Calculated properties

L12 Ni3Fe (Pm-3m) | DFT-r2SCAN | electronic DOS in a window of about ±0.4 eV centered on the Fermi energy: 0.607 states/eV per atom | near-E$_{F}$ spin polarization: -56.97 % | maximum local spin moment: 3.209 μ_B; vs measured: ordered moment = 2.97 μB (for Fe, neutron diffraction)
orthorhombic CsNa$_{2}$F$_{3}$ (Immm, No. 71) | SevenNet-l3i5 (machine-learned potential) | min. optical phonon freq. at Γ (imag. as negative): 61.43 1/cm
tetragonal IrAuSn$_{4}$ (P4/mmm, No. 123), (101) facet, 11.3 Å film | DFT-HSE06 | workfunction: 4.24 eV
monoclinic Mg$_{2}$CdSe$_{3}$ (Cc, No. 9), (010) facet, 6.3 Å film | DFT-HSE06 | ⟨d$_{NN}$⟩: 2.531 Å | film thickness t from the outermost nuclear positions: 4.448 Å | shortest interatomic distance: 2.499 Å
monoclinic Sn$_{2}$InSbTe$_{5}$ (P2$_{1}$, No. 4), two-dimensional (2D) nanosheet, 2 layers | HISS+SOC | conduction band minimum below the vacuum level: 3.68 eV
HfNAt (Pmmn), sheet, 2 layers | SCAN+rVV10 | hole effective mass (harmonic mean over directions): 0.214 m_0
orthorhombic Tl$_{2}$Pd$_{3}$Se$_{4}$ (Fmmm, No. 69), (110) facet, 10.8 Å film | LAK | ionization potential (IP): 5.01 eV
tetragonal ZrIn$_{2}$Al (I4/mmm, No. 139) | DFT-PBEsol | formation enthalpy: -0.33 eV atom⁻¹